Co<sub>2</sub>PtNi<sub>2</sub> (No. 139), (110) slab, 7.3 Å thick
functional: r2SCAN+rVV10
work function: 4.94 eV

YbMn<sub>2</sub>Ge<sub>2</sub> (No. 139), (100) slab, 5.8 Å thick
functional: HISS
remark: doubtful
work function: 3.77 eV

Sr<sub>2</sub>CuGe<sub>2</sub>, film, in (010) orientation,, about 9 Å thick, orientation given in the ordered crystal's axes, with lanthanum in place of the outermost strontium
functional: PBEsol
work function: 3.16 eV

Nb<sub>4</sub>SiBi<sub>2</sub>, film, in (100) orientation,, about 10 Å thick, orientation given in the ordered crystal's axes, with tantalum in place of the outermost niobium
functional: HSE06
work function: 4.46 eV

CoCu<sub>4</sub>Al<sub>5</sub> (No. 12), (010) slab, 4.0 Å thick
functional: PBEsol
work function: 4.55 eV

BaAg<sub>2</sub>GaGe (No. 129), (100) slab, 4.5 Å thick
functional: r2SCAN+SOC
work function: 3.00 eV

Ti<sub>5</sub>Rh<sub>4</sub>Pt (No. 123), (101) slab, 5.7 Å thick
functional: r2SCAN
work function: 4.12 eV

Ti3In (Pm-3m), (111) surface, 9.5 Å film
functional: PBEsol
work function: 4.43 eV

t-Te, (0001) slab, 15.9 Å thick
functional: BLYP
work function: 4.17 eV
expt.: Te (P3121): work function = 4.95 eV

Fr<sub>2</sub>PtH<sub>2</sub> (No. 139), (100) slab, 6.6 Å thick
functional: PBEsol
work function: 2.47 eV

Ta2CN (P-6m2), (11-20) surface, 4.5 Å film
functional: LDA
work function: 4.01 eV

Hf<sub>4</sub>RuZn<sub>3</sub> (No. 123), (110) slab, 11.5 Å thick
functional: HSEsol
work function: 4.49 eV

Ca<sub>2</sub>Ni<sub>2</sub>Ge, film, in (100) orientation,, ~9 Å thick, indexed on the ordered crystal's axes
functional: r2SCAN
work function: 2.90 eV

La<sub>2</sub>PtSi<sub>2</sub> (No. 12), (010) slab, 6.4 Å thick
functional: HSE03
work function: 3.41 eV

NbW (No. 129), (001) slab, 19.4 Å thick
functional: PBEsol
work function: 3.96 eV

Pt<sub>2</sub>PdNi<sub>3</sub> (No. 156), (11-20) slab, 5.3 Å thick
functional: HSE06
work function: 4.62 eV

TaNb6Mo2 (C2/m), (100) surface, 9.7 Å film
functional: r2SCAN
work function: 3.77 eV

NiAs-type CoS (P63/mmc), (10-10) surface, 14.3 Å film
functional: rev-vdW-DF2
work function: 5.27 eV
expt.: CoS (P63/mmc): work function = 4.21 eV (powder, UPS)

ScZrZn<sub>2</sub>, film, in (010) orientation,, t<sub>film</sub> ≈ 14 Å, surface ∥ parent {110}_cubic, outermost Sc → Y
functional: HSE06
work function: 3.65 eV

B11 TiAg (No. 129), (101) slab, 13.5 Å thick
functional: rMS-RPBEl
work function: 3.92 eV

Ba<sub>8</sub>Au<sub>2</sub>P (No. 12), (100) slab, 13.2 Å thick
functional: r2SCAN+D3(BJ)-ATM
work function: 2.41 eV

ZrTiPd (P4/mmm), (110) surface, 9.0 Å film
functional: PBEsol
work function: 3.91 eV

Nb<sub>3</sub>Au (No. 123), (110) slab, 9.5 Å thick
functional: PBEsol
work function: 4.52 eV

PtAl<sub>4</sub>Ge (No. 123), (101) slab, 6.9 Å thick
functional: r2SCAN+SOC
work function: 3.90 eV